Simulation summary

Cd2Pb2SSe3 [No. 156] was studied in HSE06 hybrid DFT, where its calculated bandgap equals 1.68 eV. Within EAM (force field), TiTa2W4 [C2/m] is found to have a lowest ω_opt(Γ) (< 0 if imaginary) of 102.6 cm⁻¹. MnTiCl6 [No. 148] was studied in r2SCAN meta-GGA, where its largest on-site spin moment equals 4.475 μ_B and its optical transition energy (median) equals 4.520 eV. scheelite-type BaWO4 (under uniaxial strain of -3.6% in the [001] direction) was studied in r2SCAN meta-GGA, where its calculated bandgap equals 5.09 eV. Within DFT (PBEsol), Cs3AuGe4 [No. 59] ((001) plane strained biaxially by +1.2%) is found to have an average electron effective mass of 0.92 m_0. Within r2SCAN meta-GGA, Zr4VC3N2 [No. 166] is found to have an atomic volume of 11.8 A^3/atom. Ta4O5 [No. 87] was studied in r2SCAN meta-GGA, where its N(E) within ~0.2 eV of EF equals 0.298 states/eV per atom. Hg2Tl4SeO [No. 10] was studied in r2SCAN meta-GGA (remark: doubtful: it relaxed to a cell whose proportions differ from the given one's by over 8%; without LO-TO splitting), where its highest Γ-point phonon frequency equals 234 cm⁻¹. Within PET-MAD-S 1.6 (machine-learned potential), Pb6GeSi5 [No. 156] (remark: without LO-TO splitting) is found to have a highest Γ-point phonon frequency of 443 cm⁻¹. PbCd4Te5 [No. 139] was studied in HSE06 hybrid DFT (remark: doubtful), where its N(E) within ~0.2 eV of EF equals 0.185 states/eV per atom. Ga2AlN2P [No. 186] (under uniaxial strain of -1.5% in the [1-100] direction) was studied in r²SCAN+rVV10, where its N(E) within ~0.4 eV of EF equals 0.053 states/eV per atom, its strain energy Es equals 1.915 meV/atom and its tension-positive uniaxial stress equals -2.804 GPa. Ti3TaAl2N2 [No. 164] (under uniaxial strain of -1% in the [11-20] direction) was studied in r2SCAN meta-GGA, where its unit-cell parameter a equals 2.969 Å, its c-axis lattice parameter equals 27.79 Å, its density equals 6.405 g/cm^3, its average nearest-neighbor distance ⟨dNN⟩ equals 2.282 Å, its d_min(Al–first shell) equals 2.814 Å and its longest Al bond length in the first coordination shell equals 2.969 Å. Within DFT (PBEsol), Co2Ni2GeSi [P4/mmm] (on the lattice of Ni2Pd2GeSi) is found to have a N(E) within ~0.4 eV of EF of 1.011 states/eV per atom, a spin polarization ratio near the Fermi energy of -25.15 % and a largest on-site spin moment of 0.342 μ_B. Within r2SCAN meta-GGA, NbMoC2 [No. 187] is found to have a N(E) within ~0.2 eV of EF of 0.496 states/eV per atom, an average Fermi velocity of 3.650 10⁵ m/s, a Hill shear modulus of 164.4 GPa, a VRH Young's modulus of 420.6 GPa, a C11 of 519.5 GPa and a C12 of 220.4 GPa. As measured, NbO2 (I41/a) has a volume of 11.59 Å³/atom (diffraction). alpha-NbO2 [I41/a] was studied in r2SCAN meta-GGA, where its atomic volume equals 11.8 A^3/atom. Cs2FeSe2 [No. 72] was studied in r2SCAN meta-GGA, where its formation energy from the elements equals -1.06 eV per atom.